Computed values

We ran optB86b-vdW on tetragonal Pb4CdS3Se2 (I4mm) and found that its volume is 26.3 Å³ per atom.

We ran RS-DDH on rhombohedral CsOsF6 (R-3m) (constrained to the FrOsF6 lattice) and found that its net magnetic moment is 0.38 μB per atom.

When tetragonal Zn4S3Se (P-4m2) is calculated with DFT-r2SCAN, the calculated smallest direct gap is 2.387 eV.

We ran CHGNet 0.3.0+D3(BJ) (machine-learned potential) on LaIBr2 (Cmc21) (+2% uniaxial strain along [100]) (remark: doubtful: it relaxed to a cell whose proportions differ from the given one's by over 8%; without LO-TO splitting) and found that its highest zone-center phonon frequency is 118 cm⁻¹.

When hexagonal NaCdSb (P63/mmc) is calculated with MGGAC, the mean electron effective mass is 0.11 electron masses.

We ran DFT-r2SCAN on orthorhombic BaZnO2 (Cmcm) (+2% equibiaxial strain in (010)) and found that its lattice constant a is 3.547 Å, its lattice constant b is 11.81 Å, its lattice constant c is 6.065 Å, its density is 6.135 g/cm³, its mean distance to the nearest neighbour is 2.186 Å and its shortest distance from Zn to its first shell of neighbours is 1.976 Å.

When monoclinic Ga2AlSbAs2 (Cm) is calculated with r²SCANh, the calculated band gap is 1.47 eV.

We ran DFT-PBEsol on hexagonal Cu5In (P-62m) and found that its lattice constant a is 4.574 Å, its lattice constant c is 4.252 Å, its density is 9.323 g/cm³ and its mean distance to the nearest neighbour is 2.572 Å.

We ran DFT-PBEsol on YRh3P (I4mm) and found that its volume is 16.0 Å³ per atom.

We ran DFT-r2SCAN on tetragonal ZrTiFe2 (P4/mmm) and found that its lowest optical phonon at the zone centre (negative if imaginary) is 127.9 cm⁻¹.

We ran DFT-HSE06 on tetragonal Cs2BaSrCl6 (P4/m) and found that its volume is 38.4 Å³ per atom.

When rhombohedral C5P4 (R3c) (at a pressure of 0.5 GPa) is calculated with r²SCAN+D3(BJ), the lowest optical phonon at the zone centre (negative if imaginary) is 37.18 cm⁻¹.

When MgZn2STeSe (C2) is calculated with DFT-PBEsol, the calculated smallest direct gap is 1.373 eV.

When monoclinic Li3BrICl (Cc) (ε_biax = +1.5% in the (100) plane, all other strains zero) is calculated with evGW@r²SCAN, the calculated smallest direct gap is 7.565 eV.

We ran DFT-PBEsol on monoclinic InAlPAs (Cm) and found that its volume is 24.0 Å³ per atom.

When trigonal GaAl5N6 (P3m1) (uniaxial [0001] strain of -3%, laterally clamped) is calculated with DD-RSH-CAM, the calculated band gap is 5.06 eV.

We ran PBEsol+DMFT on tetragonal Sr2Cr3As2O2 (I-4m2) (-3% equibiaxial strain in (001)) and found that its calculated band gap is 0.00 eV.

We ran DFT-r2SCAN on tetragonal TiNbZn2 (P4/mmm) (uniaxial [100] strain of +2%, laterally clamped) and found that its lowest optical phonon at the zone centre (negative if imaginary) is 144.7 cm⁻¹.

When tetragonal SrCuSn (P4/nmm) is calculated with DFT-PBEsol, the volume is 25.1 Å³ per atom.

We ran HISS on Ag3VTe4 (P-43m) (+2% biaxial strain in the (110) plane) and found that its lowest optical phonon at the zone centre (negative if imaginary) is 34.86 cm⁻¹.

We ran DFT-PBEsol on Sr2SeF2 (I4/mmm) and found that its mean electron effective mass is 0.57 electron masses.

We ran DFT-r2SCAN on orthorhombic ScIr2AuB2 (Cmmm) (remark: doubtful) and found that its lattice constant b is 9.201 Å and its mean distance from the Au site to its 4 nearest neighbours is 2.458 Å.

We ran SevenNet-0 (machine-learned potential) on tetragonal TiAgAl5 (P4/mmm) and found that its elastic constant C44 is 22.92 GPa, its Poisson's ratio (Hill average) is 0.399, its longitudinal speed of sound in a polycrystal is 5.412 km/s, its transverse speed of sound in a polycrystal is 2.220 km/s and its elastic Debye temperature is 291.4 K.

We ran MACE-MPA-0 (machine-learned potential) on tetragonal AlSbO4 (I-4) and found that its bulk modulus is 17 GPa.

When tetragonal TaSiSb (P4/nmm) is calculated with MACE-MPA-0 (machine-learned potential) (remark: without LO-TO splitting), the highest zone-center phonon frequency is 316 cm⁻¹.

When monoclinic MgSiO3 (P21/m) is calculated with HSE06+D3, the volume is 11.2 Å³ per atom. Experimentally, MgSiO3 (Pbca) has a volume of 10.39 Å³/atom (diffraction).

We ran optPBE-vdW on rhombohedral Ba2GeI6 (R-3m) (remark: without LO-TO splitting) and found that its highest zone-center phonon frequency is 135 cm⁻¹.

We ran DFT-HSE06 on monoclinic InAlS2 (C2/c) and found that its mean electron effective mass is 0.26 electron masses.

We ran MS-PBEl on monoclinic Si2SnGe (Cc) and found that its volume is 24.1 Å³ per atom.

We ran MS-B86bl on AuCu4InSn2 (Pmm2) and found that its density of states within about 0.4 eV of the Fermi level is 0.411 states/eV per atom.

When PbAt2 (P63mc) is calculated with DFT (LDA), the formation energy is -0.68 eV per atom.

We ran PET-OMat-S (machine-learned potential) on Cu4SnPbTe6 (Cm) and found that its transverse speed of sound in a polycrystal is 1.495 km/s and its elastic Debye temperature is 161.4 K.